DFT results

When W3MoGe3Si5 in Cm, No. 8 is calculated with PET-MAD-S 1.6 (machine-learned potential), the Voigt–Reuss–Hill shear modulus is 156.0 GPa, the E_Hill is 366.9 GPa and the Poisson's ratio νH in the Hill approximation is 0.176. When Bi2InSbTe3Se3 in Cm is calculated with PET-OMat-S+D3(BJ) (machine-learned potential), the Voigt–Reuss–Hill shear modulus is 17.11 GPa, the E_Hill is 44.51 GPa, the highest Γ-point phonon frequency of the simulation cell is 172.5 cm^-1, the Bi2InSbTe6–Bi2InSbSe6 mixing energy (Cm endmembers as reference) is 5.538 meV/atom, the Poisson's ratio νH in the Hill approximation is 0.301 and the aggregate compressional wave velocity VP is 2.901 km s⁻¹. We ran GFN1-xTB (tight binding) on ordered AlAs0.5P0.5 in Cm, No. 8 and found that its Voigt–Reuss–Hill shear modulus is 33.15 GPa, its E_Hill is 85.63 GPa, its highest Γ-point phonon frequency of the simulation cell is 390.7 cm^-1, its AlAs–AlP mixing energy (P63mc endmembers as reference) is -27.26 meV/atom, its Poisson's ratio νH in the Hill approximation is 0.291 and its estimated Vickers hardness (empirical correlation) is 5.006 GPa. We ran DFT-PBE on Sn4Te3Se in Pm-3m (remark: doubtful) and found that its Voigt–Reuss–Hill shear modulus is 27.47 GPa, its E_Hill is 67.84 GPa, its Poisson's ratio νH in the Hill approximation is 0.235, its aggregate compressional wave velocity VP is 3.594 km s⁻¹, its transverse elastic wave velocity in the polycrystal is 2.115 km s⁻¹ and its Debye temperature from elastic constants is 220.6 K. We ran PET-MAD-S 1.6 (machine-learned potential) on ZrTiGeSi3 in C2 and found that its Voigt–Reuss–Hill shear modulus is 82.28 GPa and its E_Hill is 199.8 GPa. When Cd2Hg2SSe3 in Pm, No. 6 is calculated with Stillinger-Weber (force field), the Voigt–Reuss–Hill shear modulus is 26.44 GPa, the E_Hill is 68.36 GPa, the Poisson's ratio νH in the Hill approximation is 0.293, the aggregate compressional wave velocity VP is 3.631 km s⁻¹, the transverse elastic wave velocity in the polycrystal is 1.966 km s⁻¹ and the Debye temperature from elastic constants is 217.3 K. When CoNiCu2 in Cm, No. 8 is calculated with EAM (force field), the Voigt–Reuss–Hill shear modulus is 67.52 GPa, the E_Hill is 174.6 GPa and the Poisson's ratio νH in the Hill approximation is 0.293. When AlGa2F9 in P-3m1 is calculated with DFT-PBEsol, the Voigt–Reuss–Hill shear modulus is 63.66 GPa, the E_Hill is 162.9 GPa, the highest Γ-point phonon frequency of the simulation cell is 720.0 cm^-1, the Poisson's ratio νH in the Hill approximation is 0.280, the aggregate compressional wave velocity VP is 7.583 km s⁻¹ and the transverse elastic wave velocity in the polycrystal is 4.193 km s⁻¹. We ran PET-MAD-S 1.6 (machine-learned potential) on ordered Hf0.2Ti0.8N in Immm, No. 71 and found that its Voigt–Reuss–Hill shear modulus is 147.3 GPa, its E_Hill is 367.4 GPa and its highest Γ-point phonon frequency of the simulation cell is 583.6 cm^-1. Experiment gives Hf0.2Ti0.8N (alloy, Fm-3m) a Young's modulus of 447 GPa (film, Berkovich nanoindentation). When Ba4Si3GeO12 in P1, No. 1 is calculated with rigid-ion Morse (force field), the Voigt–Reuss–Hill shear modulus is 19.95 GPa, the E_Hill is 50.99 GPa, the highest Γ-point phonon frequency of the simulation cell is 965.0 cm^-1, the BaGeO3–BaSiO3 mixing energy (P212121 endmembers as reference) is 1.500 meV/atom, the Poisson's ratio νH in the Hill approximation is 0.278 and the aggregate compressional wave velocity VP is 3.819 km s⁻¹. We ran DFT (r2SCAN) on ordered Sn0.125Si0.875C in F-43m, No. 216 and found that its Voigt–Reuss–Hill shear modulus is 176.5 GPa, its E_Hill is 414.4 GPa, its elastic stiffness coefficient c11 is 377.0 GPa, its elastic stiffness coefficient c12 is 129.6 GPa, its elastic stiffness coefficient c44 is 223.9 GPa and its highest Γ-point phonon frequency of the simulation cell is 857.5 cm^-1. We ran DFT (LDA) on diamond-cubic Ge in Fd-3m and found that its Voigt–Reuss–Hill shear modulus is 54.87 GPa, its E_Hill is 131.4 GPa, its elastic stiffness coefficient c11 is 127.5 GPa, its elastic stiffness coefficient c12 is 45.02 GPa, its elastic stiffness coefficient c44 is 66.40 GPa and its Poisson's ratio νH in the Hill approximation is 0.198. In experiments on Ge (Fd-3m), the shear modulus is 54.5 GPa (isotropic aggregate from single-crystal elastic constants), the Young's modulus is 132 GPa, the C11 is 126 GPa (diamond structure, 298 K), the C12 is 48.3 GPa (single crystal, 298 K, adiabatic), the C44 is 67 GPa (cubic, single crystal, 298 K, adiabatic) and the Poisson's ratio is 0.28. When MnFe2Co in P4mm is calculated with MACE-MPA-0 (machine-learned potential), the Voigt–Reuss–Hill shear modulus is 84.45 GPa, the E_Hill is 214.9 GPa, the elastic stiffness coefficient c11 is 233.5 GPa, the elastic stiffness coefficient c12 is 118.2 GPa, the elastic stiffness coefficient c13 is 129.8 GPa and the elastic stiffness coefficient c33 is 197.8 GPa. We ran SevenNet-0 (machine-learned potential) on BaPbSSe in R3m and found that its Voigt–Reuss–Hill shear modulus is 14.50 GPa, its E_Hill is 38.85 GPa, its elastic stiffness coefficient c11 is 55.48 GPa, its elastic stiffness coefficient c12 is 34.11 GPa, its elastic stiffness coefficient c13 is 31.63 GPa and its elastic stiffness coefficient c33 is 57.32 GPa. We ran r²SCAN+D3(BJ) on YOI in P4/nmm and found that its Voigt–Reuss–Hill shear modulus is 23.72 GPa, its E_Hill is 58.28 GPa, its elastic stiffness coefficient c11 is 137.7 GPa, its elastic stiffness coefficient c12 is 27.91 GPa, its elastic stiffness coefficient c13 is 11.67 GPa and its elastic stiffness coefficient c33 is 29.92 GPa. When Cs4SnPbCl12 in P4/mmm is calculated with PET-OMAD-S (machine-learned potential), the Voigt–Reuss–Hill shear modulus is 6.10 GPa, the E_Hill is 15.14 GPa, the highest Γ-point phonon frequency of the simulation cell is 297.4 cm^-1, the Cs2PbCl6–Cs2SnCl6 mixing energy (Fm-3m endmembers as reference) is -0.372 meV/atom, the Poisson's ratio νH in the Hill approximation is 0.241 and the aggregate compressional wave velocity VP is 2.170 km s⁻¹. When ordered Cd0.75Hg0.25Te in P-43m, No. 215 is calculated with PET-MAD-S 1.6 (machine-learned potential), the Voigt–Reuss–Hill shear modulus is 9.06 GPa, the E_Hill is 25.17 GPa, the HgTe–CdTe mixing energy (F-43m endmembers as reference) is 1.209 meV/atom, the Poisson's ratio νH in the Hill approximation is 0.389, the aggregate compressional wave velocity VP is 2.840 km s⁻¹ and the transverse elastic wave velocity in the polycrystal is 1.212 km s⁻¹. We ran GFN1-xTB (tight binding) on ordered InP0.75Sb0.25 in P-43m, No. 215 and found that its Voigt–Reuss–Hill shear modulus is 12.53 GPa, its E_Hill is 35.24 GPa, its elastic stiffness coefficient c11 is 76.99 GPa, its elastic stiffness coefficient c12 is 55.04 GPa, its elastic stiffness coefficient c44 is 13.69 GPa and its Poisson's ratio νH in the Hill approximation is 0.406. We ran PET-OMat-S (machine-learned potential) on TiNbMn2Fe2 in Cmc21 and found that its Voigt–Reuss–Hill shear modulus is 64.22 GPa, its E_Hill is 169.9 GPa, its highest Γ-point phonon frequency of the simulation cell is 332.9 cm^-1 and its TiNbFe4–TiNbMn4 mixing energy (P63mc endmembers as reference) is 9.283 meV/atom. We ran MACE-MPA-0+D3(BJ) (machine-learned potential) on GeCr2SiTe6 in R3 and found that its Voigt–Reuss–Hill shear modulus is 17.75 GPa, its E_Hill is 44.19 GPa, its elastic stiffness coefficient c11 is 92.58 GPa, its elastic stiffness coefficient c12 is 31.48 GPa, its elastic stiffness coefficient c13 is 13.46 GPa and its elastic stiffness coefficient c33 is 23.24 GPa. When HfTa2TiO8 in Cmm2 is calculated with SevenNet-l3i5 (machine-learned potential), the Voigt–Reuss–Hill shear modulus is 77.79 GPa, the E_Hill is 205.8 GPa, the highest Γ-point phonon frequency of the simulation cell is 652.3 cm^-1, the Poisson's ratio νH in the Hill approximation is 0.323, the aggregate compressional wave velocity VP is 6.004 km s⁻¹ and the transverse elastic wave velocity in the polycrystal is 3.071 km s⁻¹. We ran MEAM (force field) on MnFeCo2 in P4mm, No. 99 and found that its Voigt–Reuss–Hill shear modulus is 62.67 GPa, its E_Hill is 168.5 GPa, its elastic stiffness coefficient c11 is 280.9 GPa, its elastic stiffness coefficient c12 is 103.9 GPa, its elastic stiffness coefficient c13 is 157.9 GPa and its elastic stiffness coefficient c33 is 223.2 GPa. When ordered Sn0.5Si0.5C in P63mc, No. 186 is calculated with PET-OMat-S (machine-learned potential), the Voigt–Reuss–Hill shear modulus is 120.2 GPa, the E_Hill is 287.2 GPa, the elastic stiffness coefficient c11 is 322.1 GPa, the elastic stiffness coefficient c12 is 83.64 GPa, the elastic stiffness coefficient c13 is 53.54 GPa and the elastic stiffness coefficient c33 is 387.6 GPa. We ran MACE-MPA-0 (machine-learned potential) on TiMo2IrO8 in P2/m and found that its Voigt–Reuss–Hill shear modulus is 67.22 GPa, its E_Hill is 181.7 GPa and its highest Γ-point phonon frequency of the simulation cell is 658.5 cm^-1.